Simulation summary

Crystal; Space group; Case; Functional; Remark; Result; measured
Cu₂InGaO₄; #164; -; PW91; -; calculated smallest direct gap 1.064 eV; -
ordered PdSi₀.₂₅Ge₀.₇₅; #11; at 3 GPa; DFT-LDA; -; density of states within about 0.4 eV of the Fermi level 0.275 states/eV per atom; -
ordered Mg₀.₅Zn₀.₅O; #123; -; DFT-LDA; -; energy relative to the C2/m order -0.794 meV/atom; -
Co₂Ni₂Cu; #166; +3% biaxial strain in the (0001) plane; DFT (PBEsol); -; "density of states within about 0.2 eV of the Fermi level 1.174 states/eV per atom; spin polarisation near the Fermi level -71.58 %; largest spin moment on one atom 1.674 μB; energy relative to the unstrained cell 25.61 meV/atom; mean in-plane stress, positive in tension 11.99 GPa"; -
ordered W₀.₂₅Mo₀.₇₅O₃; #6; -; r2SCAN+rVV10; doubtful: it includes the strain energy of another functional's geometry; energy of formation -2.1 eV per atom; -
D022 VNi3; I4/mmm; -; MEAM (force field); -; volume 12 Å³ per atom; volume = 11.31 Å³/atom (diffraction)
columbite TiO₂; -; -; DFT (PBE); -; calculated smallest direct gap 2.621 eV; TiO2 (anatase, I41/amd): smallest direct gap = 3.98 eV (experiment quoted from earlier work)
SnZnTe2; P4/mmm; -; DFT (PBE); -; volume 26 Å³ per atom; -
Sr₂PtPd₃As₄; #8; -1.2% biaxial strain in the (001) plane; DFT (PBE); -; volume 20 Å³ per atom; -
SrSbO₃; #221; -; r2SCAN meta-GGA; -; volume 15 Å³ per atom; -
Sc₂InGa₂N₅; #166; +2.25% biaxial strain in the (0001) plane; DFT (PBE); -; strain normal to the (0001) plane -0.954 %; -
ordered AlAs₀.₅Sb₀.₅; #160; -; DFT (PBEsol); -; "elastic constant C13 33.06 GPa; elastic constant C33 120.0 GPa; elastic constant C44 28.98 GPa"; -